Q: What does r2SCAN+U give for Mg15TiV4O20 (space group P-1, #2)?
A: The average volume per atom is 9.5 Å³ per atom.

Task: estimate the DFT (r2SCAN) result for gallium(III) sulfide (space group C2/m, #12).
Answer: clamped-ion permittivity ε∞ computed with the r2SCAN functional 7.32
Experimentally, Ga2S3 (γ, F-43m) has an electronic permittivity of 5.8 (298 K, infrared reflectivity).

Q: What does DFT (PBEsol) give for Nb3WIr2Pt6 (space group Pmm2)?
A: The formation energy with respect to competing phases is 32 meV/atom and the total density of states (TDOS) at EF is 0.54 per eV per atom.

Task: estimate the r2SCAN+rVV10 result for FrScO2 (space group P4/nmm, #129).
Answer: incompressibility 44 GPa

Task: estimate the DFT (r2SCAN) result for the (10-11) surface of LaTiTaO6 (space group P312).
Answer: surface energy 0.85 J/m^2

Task: estimate the hybrid DFT (HSE06) result for Si11C13 (space group P63cm, #185).
Answer: calculated minimum direct energy gap 3.73 eV

Task: estimate the hybrid DFT (HSE06) result for MgBeSnO4 (space group Pnma).
Answer: calculated bandgap 4.88 eV

Task: estimate the DFT (r2SCAN) result for α-bismuth niobate.
Answer: average volume per atom 14.0 Å³ per atom
In the lab, it shows a volume of 13.83 Å³/atom (diffraction).

Q: What does r2SCAN+rVV10 give for the (010) surface plane of LaYSe3 (space group Fddd, #70)?
A: The surface energy is 0.50 J/m^2.

Task: estimate the r2SCAN+U result for ScWO5 (space group C2/c, #15).
Answer: rigidity modulus 22 GPa and modulus of elasticity in tension 54 GPa

Q: What does r2SCAN+rVV10 give for Al7Te10 (space group R32, #155) (no spin)?
A: The formation enthalpy is -0.52 eV atom⁻¹.

Q: What does DFT (r2SCAN) give for Ca3C3Se (space group P-6m2, #187)?
A: The average volume per atom is 19.0 Å³ per atom.